We ran HSE06 on a gallium substitutional on silver (Ga_{Ag}) (site 1 of 2) in Ag3AsS4 [Pmn21] (1 in 12) and found that its calculated largest gap near E_F is 1.410 eV and its calculated energy of the lowest unoccupied state relative to the highest occupied state is 1.410 eV.
When an iodine substitutional on selenium (I_{Se}) (site 4 of 4) in ordered CdSe0.5Te0.5 [Cm] (1 in 8) is calculated with HSE06, the calculated largest gap near E_F is 1.001 eV and the calculated energy of the lowest unoccupied state relative to the highest occupied state is 0.000 eV.
As measured, Mg2Ge (Fm-3m) has a band gap of 0.54 eV (antifluorite, 298 K, indirect). We ran HSE12s on antifluorite Mg2Ge and found that its calculated largest gap near E_F is 0.444 eV and its calculated energy of the lowest unoccupied state relative to the highest occupied state is 0.444 eV.
In the lab, undoped In0.5Ga0.5P (phase not stated) shows a band gap of 1.8 eV. When an iron substitutional on gallium (Fe_{Ga}) (site 1 of 2) in ordered In0.5Ga0.5P [P1] (1 in 8) is calculated with r2SCAN, the calculated largest gap near E_F is 0.484 eV and the calculated energy of the lowest unoccupied state relative to the highest occupied state is 0.484 eV.
We ran HSE06 on a neutral oxygen vacancy (V_{O}) (next to 4 Ca and 1 Pt) in Ca2PtO4 [Pbam] (28-atom cell) and found that its calculated largest gap near E_F is 2.393 eV and its calculated energy of the lowest unoccupied state relative to the highest occupied state is 2.393 eV.
As measured, undoped ZnTe (F-43m) has a band gap of 2.26 eV. We ran HSE12s on a platinum substitutional on zinc (Pt_{Zn}) in ZnTe [F-43m] (1 in 16) and found that its calculated largest gap near E_F is 1.197 eV.
We ran HSE06 on a neutral O vacancy (site 1 of 4) in Hf2TiN2O3 [Amm2] (48-atom cell) (remark: doubtful) and found that its calculated largest gap near E_F is 1.652 eV.
We ran LDA on a neutral cadmium vacancy (V_{Cd}) (site 5 of 8) in Cd8S6SeTe [R3m] (48-atom cell) and found that its calculated largest gap near E_F is 0.296 eV and its calculated energy of the lowest unoccupied state relative to the highest occupied state is 0.000 eV.
We ran r2SCAN+rVV10 on Cs3RbBr4 [I4/mmm] and found that its calculated largest gap near E_F is 4.820 eV and its calculated energy of the lowest unoccupied state relative to the highest occupied state is 4.820 eV.
We ran HSE06 on AlSiP3 [Pnma] and found that its calculated largest gap near E_F is 0.873 eV and its calculated energy of the lowest unoccupied state relative to the highest occupied state is 0.873 eV.
We ran r2SCANh on Ca2FePbO6 [P21/c] (remark: not the ground state) and found that its calculated largest gap near E_F is 1.197 eV, its calculated energy of the lowest unoccupied state relative to the highest occupied state is 1.197 eV and its maximum spin magnetic moment on a single atom is 3.488 Bohr magnetons.
We ran vdW-DF3-opt1 on In4Al3N7 [I-4m2] and found that its calculated largest gap near E_F is 0.720 eV and its calculated energy of the lowest unoccupied state relative to the highest occupied state is 0.720 eV.
When SrIn2SnO6 [R3] is calculated with M05-2X, the calculated largest gap near E_F is 6.496 eV and the calculated energy of the lowest unoccupied state relative to the highest occupied state is 6.496 eV.
When a neutral hydrogen interstitial defect (H_{i}) in Mg2CdZn2O5 [R-3m] (40-atom cell) is calculated with SCAN+rVV10, the calculated largest gap near E_F is 1.979 eV and the calculated energy of the lowest unoccupied state relative to the highest occupied state is 0.000 eV.
We ran RS-DDH on Ge substituting for Bi in Cs2LaBiSe4 [P2/m] (1 in 4) and found that its calculated largest gap near E_F is 1.377 eV, its calculated energy of the lowest unoccupied state relative to the highest occupied state is 0.680 eV, its total spin magnetic moment of the cell is 1 Bohr magnetons and its maximum spin magnetic moment on a single atom is 0.148 Bohr magnetons.
When ordered ZrS1.75Se0.25 [P3m1] is calculated with HSE06+D3(BJ), the calculated largest gap near E_F is 1.230 eV and the calculated energy of the lowest unoccupied state relative to the highest occupied state is 1.230 eV.
We ran PBEsol+D3 on a gallium substitutional on germanium (Ga_{Ge}) (site 2 of 2) in BeZnGe2N4 [I-4] (1 in 10) and found that its calculated largest gap near E_F is 2.482 eV and its calculated energy of the lowest unoccupied state relative to the highest occupied state is 0.000 eV.
When antiperovskite Rb3AuO [Pm-3m] is calculated with HSE06, the calculated largest gap near E_F is 1.026 eV and the calculated energy of the lowest unoccupied state relative to the highest occupied state is 1.026 eV.
We ran B3LYP on neutral arsenic on the indium site (As_{In}) (next to 2 As and 2 P) in In5Ga3P3As5 [Pmm2] (32-atom cell) and found that its calculated largest gap near E_F is 0.577 eV and its calculated energy of the lowest unoccupied state relative to the highest occupied state is 0.577 eV.
When neutral selenium on the tin site (Se_{Sn}) (site 2 of 2) in Pb3Sn2SeTe4 [Cm] (30-atom cell) is calculated with HSE06@PBE, the calculated largest gap near E_F is 0.536 eV and the calculated energy of the lowest unoccupied state relative to the highest occupied state is 0.536 eV.
Experimentally, CaF2 (Fm-3m) has a band gap of 12.0 eV (298 K). We ran HSE06 on CaF2 [Fm-3m] and found that its calculated largest gap near E_F is 9.351 eV and its calculated energy of the lowest unoccupied state relative to the highest occupied state is 9.351 eV.
When a neutral S vacancy in SrH2S2 [P-3m1] (45-atom cell) is calculated with rVV10, the calculated largest gap near E_F is 3.245 eV and the calculated energy of the lowest unoccupied state relative to the highest occupied state is 3.245 eV.
When a bromine substitutional on chlorine (Br_{Cl}) (site 2 of 3) in La2H2Cl3I [P3m1] (1 in 12) is calculated with MN12-SX, the calculated largest gap near E_F is 4.437 eV and the calculated energy of the lowest unoccupied state relative to the highest occupied state is 4.437 eV.
We ran r2SCAN+D3(BJ)-ATM on a two-dimensional structure of ScBiTe3 and found that its calculated largest gap near E_F is 1.583 eV and its calculated energy of the lowest unoccupied state relative to the highest occupied state is 1.583 eV.